DFT results

DFT (PBEsol) gives Rb2SiF6 (Fm-3m) (remark: without LO-TO splitting) a top zone-centre optical mode of 717 cm⁻¹. Experimentally, it has a highest zone-centre phonon of 732 cm⁻¹ (powder, infrared absorption in Nujol mull).
PBEsol+DMFT predicts that Fe5Zn (P4/mmm, no. 123) has a largest local d moment surviving at long times in the paramagnet of 1.843 Bohr magnetons and a largest equal-time local magnetic moment of any d shell of 2.358 Bohr magnetons.
optPBE-vdW gives TiZnPt10P2 (I4/mmm, no. 139) an average volume per atom of 15.7 Å³/atom.
DFT (PBEsol) predicts that MnNiTe2O8 (P-3m1, no. 164) (keeping the MnNiSe2O8 lattice) has a density of states within about 0.4 eV of the Fermi energy of 0.214 states/eV per atom, a spin polarization near the Fermi level of 34.20 % and a largest local magnetic moment (spin contribution) of 4.255 Bohr magnetons.
r2SCAN meta-GGA predicts that Ca2LaCuSe4 (Cmmm) has an average volume per atom of 25.4 Å³/atom.
DFT (PBEsol) gives SrCaPb2Te4 (Cmmm, no. 65) an average volume per atom of 33.5 Å³/atom.
HSE06+D3 predicts that C6Al2Cl10N2S4 (P-1, no. 2) ([001] axis strained uniaxially by +2%) has a calculated electronic band gap of 1.53 eV.
r2SCAN meta-GGA gives Ta2WN3 (P-6, no. 174) a theoretical density of 14.46 g/cm^3, a mean nearest-neighbour (NN) spacing of 2.072 Å, a cell parameter a of 5.182 Å, a lattice parameter c of 2.903 Å and an average of the 6 shortest interatomic distances from the W site of 2.154 Å.
SevenNet-0 (machine-learned potential) predicts that Rb2NbBr2I4 (C2/m, no. 12) ([100] axis strained uniaxially by +0.5%) has an average volume per atom of 42.4 Å³/atom.
r2SCAN meta-GGA predicts that ScZnBi (I4/mmm) (on the lattice of TiZnBi) has a density of states within about 0.2 eV of the Fermi energy of 0.657 states/eV per atom.
r2SCAN meta-GGA predicts that Ca2Ni3As (R-3m, no. 166) has a cell parameter a of 5.191 Å, a lattice parameter c of 12.25 Å, a theoretical density of 5.772 g/cm^3 and a mean nearest-neighbour (NN) spacing of 2.679 Å.
r2SCAN meta-GGA predicts that LiMgLa2Ir2Si4 (C222, no. 21) has a theoretical density of 7.330 g/cm^3, a mean nearest-neighbour (NN) spacing of 2.600 Å, a cell parameter a of 5.914 Å, a lattice parameter b of 10.43 Å, a lattice parameter c of 5.921 Å and an average of the 4 shortest interatomic distances from the Ir site of 2.489 Å.
PET-OMat-S (machine-learned potential) predicts that Nb2RuMo (P4/mmm, no. 123) has an average volume per atom of 16.5 Å³/atom.
DFT (PBEsol) predicts that Ba4Mg3Zn (P4/mmm, no. 123) has an E_form of -0.08 eV/atom.
MS-B86bl gives C8H9NSe (P-1) (+1.5% biaxial strain in the (001) plane, other dimensions held) a calculated direct band gap of 2.355 eV.
HSE06 hybrid DFT predicts that Cu2Fe5Pd (Imm2) has a density of states within about 0.2 eV of the Fermi energy of 0.314 states/eV per atom, a spin polarization near the Fermi level of -30.80 % and a largest local magnetic moment (spin contribution) of 3.240 Bohr magnetons.
GW (G0W0 from r2SCAN) predicts that chalcopyrite MgSiAs2 (+0.75% shear, axes [100] and [001]) has a calculated direct band gap of 1.885 eV and a median optical transition energy of 4.934 eV. Experimentally, unstrained MgSiAs2 (I-42d) has an optical gap of 1.83 eV (at an unstated temperature).
PET-OMat-S (machine-learned potential) gives CuSbSn (R-3m) (remark: doubtful: it relaxed to a cell whose proportions differ from the given one's by over 8%) a C11 of 73.74 GPa, a C12 of 56.93 GPa, a C13 of 64.37 GPa, a C33 of 60.26 GPa and a C44 of 20.78 GPa.
MACE-MPA-0 (machine-learned potential) gives TcPt3O6 (Cmmm) a frequency of the lowest Γ-point optical mode (negative values denote imaginary frequencies) of 28.34 cm⁻¹.
HSE03 gives TaRuCoGa (F-43m) a magnetic moment per atom of 0.25 μB/atom.
optPBE-vdW predicts that K2LiBi (Cmcm, no. 63) has an electron effective mass of 0.10 m_0.
EAM (force field) predicts that CoCu (Pmma, no. 51) (20 GPa) has an average volume per atom of 10.4 Å³/atom.
HSE06 hybrid DFT gives K2CaPbI6 (Fm-3m) (on the lattice of K2CaPbBr6) a strong-absorption onset (α = 10 μm⁻¹) of 4.167 eV, a reflectance at 589 nm of 12.94 %, a n(589 nm) of 2.124, an optical constant k at λ = 589 nm of 0.000, a n(193 nm) of 2.419 and an optical constant k at λ = 193 nm of 1.319.
PET-OMat-S+D3(BJ) (machine-learned potential) predicts that 3R-MoSe2 (R3m, no. 160) ([0001] axis strained uniaxially by -2%) has a ΔE vs. the undeformed cell of 1.423 meV/atom and a σ (uniaxial, tension positive) of -1.224 GPa.
r2SCAN meta-GGA gives FeCo3Ni3 (P6_3/m, no. 176) (biaxially strained by -2.4% in the (0001) plane) a density of states within about 0.4 eV of the Fermi energy of 0.634 states/eV per atom, a spin polarization near the Fermi level of -58.24 %, a largest local magnetic moment (spin contribution) of 2.940 Bohr magnetons, a ΔE vs. the undeformed cell of 19.78 meV/atom and a direction-averaged in-plane stress σip (positive for tension) of -13.05 GPa.
r2SCAN meta-GGA predicts that Mn3Pd5 (P4/mmm, no. 123) (FM state) has a cell parameter a of 2.962 Å, a lattice parameter c of 13.73 Å, a theoretical density of 9.609 g/cm^3 and a mean nearest-neighbour (NN) spacing of 2.657 Å.
evGW0@PBEsol gives Mo3S4Se2 (Cm, no. 8) (4 GPa) a calculated direct band gap of 1.452 eV.
r2SCAN meta-GGA predicts that Ge2N2O (Cmc2_1, no. 36) ([100] axis strained uniaxially by +0.75%) has a ΔE vs. the undeformed cell of 0.298 meV/atom and a σ (uniaxial, tension positive) of 1.275 GPa.
SOGGA predicts that Mn4CoNi15 (P4/mmm) has a density of states within about 0.4 eV of the Fermi energy of 1.154 states/eV per atom, a spin polarization near the Fermi level of -9.27 % and a largest local magnetic moment (spin contribution) of 3.165 Bohr magnetons.
PET-OMat-S (machine-learned potential) gives SiSn (P3m1) a C44 of 31.33 GPa, a ν (Hill average) of 0.225, an empirical-model Hv of 5.301 GPa, a polycrystalline longitudinal sound velocity of 4.761 km/s, a vt (polycrystal) of 2.836 km/s and an elastic-constant Debye temperature TD of 308.1 K.
PET-OMAD-S (machine-learned potential) predicts that HfScZn4 (P63mc) has a frequency of the lowest Γ-point optical mode (negative values denote imaginary frequencies) of 70.34 cm⁻¹.
DFT (PBEsol) gives GdFeO3-type SrRuO3 (+2.25% shear, axes [100] and [010]) a density of states within about 0.4 eV of the Fermi energy of 0.833 states/eV per atom, a ΔE vs. the undeformed cell of 1.207 meV/atom and a tangential stress of 1.459 GPa.